DFT results

We ran DFT (LDA) on RuAgZn2 (P4/mmm) and found that its V/N is 13.5 A^3/atom.
When LaAg4Al2 (I4/mmm) is calculated with PET-OMat-S (machine-learned potential), the V/N is 19.7 A^3/atom.
When Ga2AlAsBi2 (P3m1) is calculated with DFT-PBEsol, the V/N is 28.7 A^3/atom.
When intermetallic TiMo5IrAg (Pmm2) is calculated with DFT-PBEsol, the V/N is 15.3 A^3/atom.
We ran DFT-r2SCAN on Al3BN2P2 (P-4m2) and found that its V/N is 12.9 A^3/atom.
When MgZn3S3Se (Amm2) is calculated with DFT-PBEsol, the V/N is 20.8 A^3/atom.
We ran OFR2 on the indium tin antimonide InSnSb (P63mc) and found that its V/N is 28.8 A^3/atom.
We ran DFT (LDA) on intermetallic ZrNbSn (I4/mmm) and found that its V/N is 20.4 A^3/atom.
We ran DFT-PBEsol on HgTl2Cl2 (I4/mmm) and found that its V/N is 34.4 A^3/atom.
Measurements on VZn3 (Pm-3m) find a volume of 14.24 Å³/atom (diffraction). We ran DFT-r2SCAN on intermetallic VZn3 (Pm-3m) and found that its V/N is 13.5 A^3/atom.
We ran SevenNet-l3i5 (machine-learned potential) on Nb6Cr (C2/m) (+0.5% uniaxial strain along [100]) and found that its V/N is 17.6 A^3/atom.
When CaSb (P63/mmc) is calculated with TM, the V/N is 31.7 A^3/atom.
When the indium gallium aluminum nitride InGaAl2N4 (I-42m) is calculated with mBEEF, the V/N is 11.7 A^3/atom.
We ran SevenNet-0 (machine-learned potential) on CdZn3Se3Te (P3m1) (uniaxial strain ∥ [11-20]: +0.75%) and found that its V/N is 26.5 A^3/atom.
We ran DFT-HSE06 on the calcium zirconium titanium nitride Ca2ZrTiN4 (P2/m) (pressure: 4 GPa) and found that its V/N is 12.1 A^3/atom.
We ran r²SCAN-L on Ba2GeTe4 (P21/m) and found that its V/N is 38.5 A^3/atom.
Experiment gives SrTa2O6 (Pnma) a volume of 13.12 Å³/atom (diffraction). When the strontium tantalum oxide SrTa2O6 (C2/m) is calculated with DFT-PBEsol, the V/N is 14.6 A^3/atom.
We ran MACE-MPA-0 (machine-learned potential) on AgYSSe (R3m) and found that its V/N is 23.2 A^3/atom.
We ran DFT-PBEsol on the copper silver chloride Cu3AgCl4 (I-42m) (biaxial ε_∥ = +0.8%, (001) plane) and found that its V/N is 20.1 A^3/atom.
We ran DFT-r2SCAN on the titanium carbide Ti4C3 (I4/mmm) and found that its V/N is 11.5 A^3/atom.
We ran DFT-PBEsol on the barium osmium oxide BaOsO3 (Pm-3m) (pressure: 16 GPa) and found that its V/N is 12.0 A^3/atom.
We ran DFT (LDA) on intermetallic HfTaCu (P4/mmm) and found that its V/N is 16.5 A^3/atom.
When intermetallic LaAgMgGa4 (P4/mmm) is calculated with DFT (LDA), the V/N is 20.0 A^3/atom.
When the iron copper nitride FeCuN (P4/nmm) (pressure: 12 GPa) is calculated with DFT-PBEsol, the V/N is 8.9 A^3/atom.